Simulation summary

Formula	Symmetry	Method	V/N [Å³/atom]	observed
Ag2HgGeTe4	I-4, No. 82	r2SCAN+rVV10	31.7	-
La2MnO2Cl4	P-4m2, No. 115	r2SCAN+rVV10	21.1	-
Au2V2F15	P-1, No. 2	r2SCAN+U	14.6	-
Bi2HgF8	R-3m, No. 166	DFT (r2SCAN)	13.4	-
K2CaBeF6	Fm-3m, No. 225	r2SCAN+rVV10	12.7	-
Ti2Nb7Cu	R-3m, No. 166	DFT (r2SCAN)	17.1	-
ScZrF6	R-3m, No. 166	DFT (r2SCAN)	17.4	-
CsYCdSe3	R3m, No. 160	DFT (r2SCAN)	31.4	CsYCdSe3 (Cmcm): volume 30.91 Å³/atom (153 K, diffraction)
TlBiI4	P2/c	r2SCAN+rVV10	42.7	-
VOF2	I41, No. 80	r2SCAN+U	16.2	-
AgBr2	C2/m, No. 12	HSEsol	26.9	-
MnO2	Cmcm	r2SCAN+U	10.2	MnO2 (P42/mnm): volume 9.30 Å³/atom (diffraction)
CrAsS	P213	r2SCAN+rVV10	17.4	-
Hf2Ti3Nb3Ge2	I-4m2, No. 119	DFT (r2SCAN)	17.8	-
LaAgAu	P-62m	DFT (r2SCAN)	24.1	-
Ba2BeBiN	P42/m, No. 84	r2SCAN+rVV10	39.4	-
LiNiF4	Cmm2, No. 35	r2SCAN+U	10.3	-
MnRh2Se4	C2/m	r2SCAN+rVV10	19.4	-
Tl2YCuTe3	P63/mmc, No. 194	r2SCAN+rVV10	31.1	-
Y2Zn17	R-3m, No. 166	DFT (r2SCAN)	15.4	volume 16.07 Å³/atom (diffraction)
Cu4TiSe4	P-43m, No. 215	HSE06+D3	19.0	-
CsCu3TiS4	P-43m, No. 215	r2SCAN+rVV10	23.8	-
LaPtP	P63/mmc, No. 194	DFT (PBE)	21.4	-
ScInSe2	R-3m, No. 166	DFT (r2SCAN)	25.5	-
K4BaTe3	I4/mcm, No. 140	DFT (PBE)	41.1	-
HgC2H6	Pnnm, No. 58	r2SCAN+D4	10.9	-
BaLuScO4	Cmcm, No. 63	DFT (r2SCAN)	14.2	-
Rh2CoGa	Fm-3m, No. 225	DFT (PBE)	13.4	-
HoTl3	Pm-3m, No. 221	DFT (PBE)	27.1	volume 25.40 Å³/atom (diffraction)
Li3YBi2	P-3m1, No. 164	r2SCAN+rVV10	22.4	-
HgTe	C2/c	DFT (r2SCAN)	33.1	HgTe (F-43m): volume 34.01 Å³/atom (diffraction)
LiTmF4	I41/a	DFT (r2SCAN)	11.4	-